compound, symmetry, measured, functional, remark, result
ZnTe (zinc telluride), -, "thermal conductivity = 0.18 W/(cm K) (300 K, lattice part), thermal conductivity = 13.21 W/(m K) (295 K, photopyroelectric diffusivity and effusivity)", r²SCAN+rVV10, -, "a-axis lattice thermal conductivity at 300 K (r2SCAN, phonon BTE) 20.58 W m-1 K-1; b-axis lattice thermal conductivity at 300 K from the Boltzmann transport equation with r2SCAN 20.58 W m-1 K-1; κ_ph ∥ c (300 K, BTE, r2SCAN) 20.58 W m-1 K-1; phonon MFP at 50% of cumulative κ_L at 300 K from the Boltzmann transport equation with r2SCAN 446.8 nm; isotropic average of the lattice thermal conductivity tensor at 300 K without isotopic disorder (phonon Boltzmann equation, r2SCAN meta-GGA) 21.53 W m-1 K-1; proportion of heat-carrying phonon scattering due to four-phonon interactions in an r2SCAN BTE calculation at 300 K 26.5 %"
tetragonal In₂TeS₂, I4₁md, -, r²SCAN+rVV10, -, "a-axis lattice thermal conductivity at 300 K (r2SCAN, phonon BTE) 1.73 W m-1 K-1; b-axis lattice thermal conductivity at 300 K from the Boltzmann transport equation with r2SCAN 1.73 W m-1 K-1; κ_ph ∥ c (300 K, BTE, r2SCAN) 1.80 W m-1 K-1; phonon MFP at 50% of cumulative κ_L at 300 K from the Boltzmann transport equation with r2SCAN 47.3 nm; isotropic average of the lattice thermal conductivity tensor at 300 K without isotopic disorder (phonon Boltzmann equation, r2SCAN meta-GGA) 1.76 W m-1 K-1; proportion of heat-carrying phonon scattering due to four-phonon interactions in an r2SCAN BTE calculation at 300 K 20.3 %"
cubic SnCr₄S₈, F-43m, -, r²SCAN, without scattering by spins, "a-axis lattice thermal conductivity at 300 K (r2SCAN, phonon BTE) 14.37 W m-1 K-1; b-axis lattice thermal conductivity at 300 K from the Boltzmann transport equation with r2SCAN 14.37 W m-1 K-1; κ_ph ∥ c (300 K, BTE, r2SCAN) 14.37 W m-1 K-1; isotropic average of the lattice thermal conductivity tensor at 300 K without isotopic disorder (phonon Boltzmann equation, r2SCAN meta-GGA) 14.68 W m-1 K-1; phonon thermal conductivity κ_ph in the direction where it is highest, from the Boltzmann equation with r2SCAN at 300 K 14.37 W m-1 K-1"
tetragonal CdAg₂SiS₄, I-42m, -, r²SCAN, -, "a-axis lattice thermal conductivity at 300 K (r2SCAN, phonon BTE) 0.66 W m-1 K-1; b-axis lattice thermal conductivity at 300 K from the Boltzmann transport equation with r2SCAN 0.66 W m-1 K-1; κ_ph ∥ c (300 K, BTE, r2SCAN) 0.49 W m-1 K-1; phonon MFP at 50% of cumulative κ_L at 300 K from the Boltzmann transport equation with r2SCAN 7.9 nm; isotropic average of the lattice thermal conductivity tensor at 300 K without isotopic disorder (phonon Boltzmann equation, r2SCAN meta-GGA) 0.61 W m-1 K-1; proportion of heat-carrying phonon scattering due to four-phonon interactions in an r2SCAN BTE calculation at 300 K 32.9 %"
Al4SiO8, C2/m, -, r²SCAN, -, "a-axis lattice thermal conductivity at 300 K (r2SCAN, phonon BTE) 17.21 W m-1 K-1; b-axis lattice thermal conductivity at 300 K from the Boltzmann transport equation with r2SCAN 41.48 W m-1 K-1; κ_ph ∥ c (300 K, BTE, r2SCAN) 22.65 W m-1 K-1; phonon MFP at 50% of cumulative κ_L at 300 K from the Boltzmann transport equation with r2SCAN 50.4 nm; isotropic average of the lattice thermal conductivity tensor at 300 K without isotopic disorder (phonon Boltzmann equation, r2SCAN meta-GGA) 27.88 W m-1 K-1; proportion of heat-carrying phonon scattering due to four-phonon interactions in an r2SCAN BTE calculation at 300 K 3.4 %"
tetragonal ZrO₂ (zirconia), P4₂/nmc, "thermal conductivity = 2.5 W/(m K) (tetragonal, ceramic, 293 K, Y2O3-stabilised (Y-TZP))", r²SCAN, -, "a-axis lattice thermal conductivity at 300 K (r2SCAN, phonon BTE) 6.02 W m-1 K-1; b-axis lattice thermal conductivity at 300 K from the Boltzmann transport equation with r2SCAN 6.02 W m-1 K-1; κ_ph ∥ c (300 K, BTE, r2SCAN) 4.38 W m-1 K-1; phonon MFP at 50% of cumulative κ_L at 300 K from the Boltzmann transport equation with r2SCAN 3.0 nm; isotropic average of the lattice thermal conductivity tensor at 300 K without isotopic disorder (phonon Boltzmann equation, r2SCAN meta-GGA) 5.50 W m-1 K-1; proportion of heat-carrying phonon scattering due to four-phonon interactions in an r2SCAN BTE calculation at 300 K 13.0 %"
orthorhombic NiY₂BaO₅, Immm, -, r²SCAN, without scattering by spins, "a-axis lattice thermal conductivity at 300 K (r2SCAN, phonon BTE) 4.17 W m-1 K-1; b-axis lattice thermal conductivity at 300 K from the Boltzmann transport equation with r2SCAN 3.44 W m-1 K-1; κ_ph ∥ c (300 K, BTE, r2SCAN) 2.71 W m-1 K-1; isotropic average of the lattice thermal conductivity tensor at 300 K without isotopic disorder (phonon Boltzmann equation, r2SCAN meta-GGA) 3.45 W m-1 K-1; lattice thermal conductivity along the most conductive direction at 300 K (r2SCAN) 4.17 W m-1 K-1"
monoclinic Al₂Te₂Se, Cc, -, r²SCAN+rVV10, -, "a-axis lattice thermal conductivity at 300 K (r2SCAN, phonon BTE) 5.53 W m-1 K-1; b-axis lattice thermal conductivity at 300 K from the Boltzmann transport equation with r2SCAN 4.20 W m-1 K-1; κ_ph ∥ c (300 K, BTE, r2SCAN) 6.20 W m-1 K-1; phonon MFP at 50% of cumulative κ_L at 300 K from the Boltzmann transport equation with r2SCAN 91.8 nm; isotropic average of the lattice thermal conductivity tensor at 300 K without isotopic disorder (phonon Boltzmann equation, r2SCAN meta-GGA) 5.29 W m-1 K-1; proportion of heat-carrying phonon scattering due to four-phonon interactions in an r2SCAN BTE calculation at 300 K 11.4 %"
defect chalcopyrite zinc thiogallate, I-4, -, r²SCAN, -, "a-axis lattice thermal conductivity at 300 K (r2SCAN, phonon BTE) 13.72 W m-1 K-1; b-axis lattice thermal conductivity at 300 K from the Boltzmann transport equation with r2SCAN 13.72 W m-1 K-1; κ_ph ∥ c (300 K, BTE, r2SCAN) 18.26 W m-1 K-1; phonon MFP at 50% of cumulative κ_L at 300 K from the Boltzmann transport equation with r2SCAN 179.1 nm; isotropic average of the lattice thermal conductivity tensor at 300 K without isotopic disorder (phonon Boltzmann equation, r2SCAN meta-GGA) 15.75 W m-1 K-1; proportion of heat-carrying phonon scattering due to four-phonon interactions in an r2SCAN BTE calculation at 300 K 7.4 %"
trigonal AlGeTe₃, P-31m, -, r²SCAN+rVV10, -, "a-axis lattice thermal conductivity at 300 K (r2SCAN, phonon BTE) 5.03 W m-1 K-1; b-axis lattice thermal conductivity at 300 K from the Boltzmann transport equation with r2SCAN 5.03 W m-1 K-1; κ_ph ∥ c (300 K, BTE, r2SCAN) 1.05 W m-1 K-1; phonon MFP at 50% of cumulative κ_L at 300 K from the Boltzmann transport equation with r2SCAN 43.7 nm; isotropic average of the lattice thermal conductivity tensor at 300 K without isotopic disorder (phonon Boltzmann equation, r2SCAN meta-GGA) 3.77 W m-1 K-1; proportion of heat-carrying phonon scattering due to four-phonon interactions in an r2SCAN BTE calculation at 300 K 5.5 %"
ScAl3N4, Cm, -, r²SCAN, -, "a-axis lattice thermal conductivity at 300 K (r2SCAN, phonon BTE) 77.32 W m-1 K-1; b-axis lattice thermal conductivity at 300 K from the Boltzmann transport equation with r2SCAN 108.72 W m-1 K-1; κ_ph ∥ c (300 K, BTE, r2SCAN) 74.76 W m-1 K-1; phonon MFP at 50% of cumulative κ_L at 300 K from the Boltzmann transport equation with r2SCAN 133.1 nm; isotropic average of the lattice thermal conductivity tensor at 300 K without isotopic disorder (phonon Boltzmann equation, r2SCAN meta-GGA) 86.33 W m-1 K-1; proportion of heat-carrying phonon scattering due to four-phonon interactions in an r2SCAN BTE calculation at 300 K 2.0 %"
tetragonal In₂CdGeN₄, I-42m, -, r²SCAN+rVV10, -, "a-axis lattice thermal conductivity at 300 K (r2SCAN, phonon BTE) 37.99 W m-1 K-1; b-axis lattice thermal conductivity at 300 K from the Boltzmann transport equation with r2SCAN 37.99 W m-1 K-1; κ_ph ∥ c (300 K, BTE, r2SCAN) 33.64 W m-1 K-1; phonon MFP at 50% of cumulative κ_L at 300 K from the Boltzmann transport equation with r2SCAN 230.6 nm; isotropic average of the lattice thermal conductivity tensor at 300 K without isotopic disorder (phonon Boltzmann equation, r2SCAN meta-GGA) 38.57 W m-1 K-1; proportion of heat-carrying phonon scattering due to four-phonon interactions in an r2SCAN BTE calculation at 300 K 5.7 %"
zircon-type thorium germanate, -, -, r²SCAN, -, "a-axis lattice thermal conductivity at 300 K (r2SCAN, phonon BTE) 10.68 W m-1 K-1; b-axis lattice thermal conductivity at 300 K from the Boltzmann transport equation with r2SCAN 10.68 W m-1 K-1; κ_ph ∥ c (300 K, BTE, r2SCAN) 12.19 W m-1 K-1; phonon MFP at 50% of cumulative κ_L at 300 K from the Boltzmann transport equation with r2SCAN 56.6 nm; isotropic average of the lattice thermal conductivity tensor at 300 K without isotopic disorder (phonon Boltzmann equation, r2SCAN meta-GGA) 11.22 W m-1 K-1; proportion of heat-carrying phonon scattering due to four-phonon interactions in an r2SCAN BTE calculation at 300 K 4.0 %"
trigonal AlMgLiH₆, P321, -, r²SCAN, -, "a-axis lattice thermal conductivity at 300 K (r2SCAN, phonon BTE) 10.07 W m-1 K-1; b-axis lattice thermal conductivity at 300 K from the Boltzmann transport equation with r2SCAN 10.07 W m-1 K-1; κ_ph ∥ c (300 K, BTE, r2SCAN) 11.87 W m-1 K-1; phonon MFP at 50% of cumulative κ_L at 300 K from the Boltzmann transport equation with r2SCAN 55.6 nm; isotropic average of the lattice thermal conductivity tensor at 300 K without isotopic disorder (phonon Boltzmann equation, r2SCAN meta-GGA) 11.06 W m-1 K-1; proportion of heat-carrying phonon scattering due to four-phonon interactions in an r2SCAN BTE calculation at 300 K 5.0 %"
Cu2CdSiS4, Pmn21, -, r²SCAN, -, "a-axis lattice thermal conductivity at 300 K (r2SCAN, phonon BTE) 4.34 W m-1 K-1; b-axis lattice thermal conductivity at 300 K from the Boltzmann transport equation with r2SCAN 3.34 W m-1 K-1; κ_ph ∥ c (300 K, BTE, r2SCAN) 4.32 W m-1 K-1; phonon MFP at 50% of cumulative κ_L at 300 K from the Boltzmann transport equation with r2SCAN 144.6 nm; isotropic average of the lattice thermal conductivity tensor at 300 K without isotopic disorder (phonon Boltzmann equation, r2SCAN meta-GGA) 4.04 W m-1 K-1; proportion of heat-carrying phonon scattering due to four-phonon interactions in an r2SCAN BTE calculation at 300 K 14.0 %"
Sc2InO, Cmcm, -, r²SCAN, "without scattering by electrons; metallic, and in good metals electrons carry most of the heat; the lattice part leaves out scattering by electrons, so may be too high", "a-axis lattice thermal conductivity at 300 K (r2SCAN, phonon BTE) 12.78 W m-1 K-1; b-axis lattice thermal conductivity at 300 K from the Boltzmann transport equation with r2SCAN 4.73 W m-1 K-1; κ_ph ∥ c (300 K, BTE, r2SCAN) 13.88 W m-1 K-1; isotropic average of the lattice thermal conductivity tensor at 300 K without isotopic disorder (phonon Boltzmann equation, r2SCAN meta-GGA) 10.48 W m-1 K-1; phonon thermal conductivity κ_ph in the direction where it is highest, from the Boltzmann equation with r2SCAN at 300 K 13.88 W m-1 K-1"